Simulation summary

According to DFT-PBEsol, LaYAl2O6 (P4/mmm) (at 7.5 GPa) has a theoretical minimum direct energy gap of 3.466 eV.
At the GW (G0W0 from PBE) level, monoclinic InGa₂AlP₄ (Pm) (+1.5% biaxial strain in (010), no Poisson relaxation) shows a theoretical minimum direct energy gap of 1.617 eV.
According to PBE0+D3(BJ)-ATM, monoclinic ordered GaP₀.₇₅Sb₀.₂₅ (Cm) has a theoretical minimum direct energy gap of 1.769 eV.
At the GLLB-SC level, SnO2 (P3121) shows a theoretical minimum direct energy gap of 4.271 eV. Experimentally, SnO2 (P42/mnm) has a band gap of 3.6 eV (300 K, optical).
At the PBE0@PBE level, tetragonal ordered Hf₀.₅Zr₀.₅O₂ (P4̄m2) (+1.6% biaxial strain in (110), no Poisson relaxation) shows a theoretical minimum direct energy gap of 7.013 eV.
At the WC level, trigonal magnesium phosphide (Mg₃P₂) (P3̄m1) shows a theoretical minimum direct energy gap of 1.767 eV. As measured, Mg3P2 (Ia-3) has a band gap of 1.6 eV (approximate value).
According to PBE0@PBE, hexagonal lanthanum(III) chloride (at 4 GPa) has a theoretical minimum direct energy gap of 7.570 eV. When LaCl3 (P63/m) at ambient pressure is measured, the band gap is 7.0 eV.
At the WC level, rhombohedral ScInO₃ (R3̄) shows a theoretical minimum direct energy gap of 3.201 eV.
At the DFT-PBEsol level, 2H-ScCuO₂ (ε_biax = +0.8% in the (0001) plane) shows a theoretical minimum direct energy gap of 2.351 eV. Experimentally, unstrained ScCuO2 (3-layer polytype, R-3m) has an optical gap of 3.88 eV (powder, UV-vis absorption spectra).
At the HSE06@PBE level, Mg3CdF8 (Pm-3m) shows a theoretical minimum direct energy gap of 6.870 eV.
At the GW (G0W0 from PBE) level, tetragonal ordered Sr₀.₅Ca₀.₅O (P4/mmm) shows a theoretical minimum direct energy gap of 5.349 eV.
According to PW91, monoclinic GeHf₃O₈ (C2) has a theoretical minimum direct energy gap of 4.771 eV.